We ran BEEF-vdW on Cs2PbCl2At2 (space group I4/mmm) (at 1.5 GPa) (remark: without LO-TO splitting) and found that its highest optical phonon frequency at Γ is 145 cm-1.
When Ti2SSeTe2 (space group P3m1) is calculated with DFT-r2SCAN, the theoretical E_g is 0.00 eV.
Measurements on MgVO3 (Cmmm) find a volume of 13.88 Å³/atom (diffraction). When MgVO3 (space group Cmcm) is calculated with HISS, the volume is 13.7 A^3/atom.
When Sc2InAlN4 (space group R-3m) is calculated with DFT-r2SCAN, the lowest zone-center optical phonon frequency (negative if imaginary) is 121.4 cm-1, the mean phonon thermal conductivity κ_ph at a temperature of 300 K is 9.138 W/(m·K), the 300 K lattice thermal conductivity (LTC) transverse to the c axis is 10.60 W/(m·K), the lattice contribution to the c-axis thermal conductivity at 300 K is 6.218 W/(m·K) and the directionally averaged lattice thermal conductivity at 300 K without isotope scattering is 9.146 W/(m·K).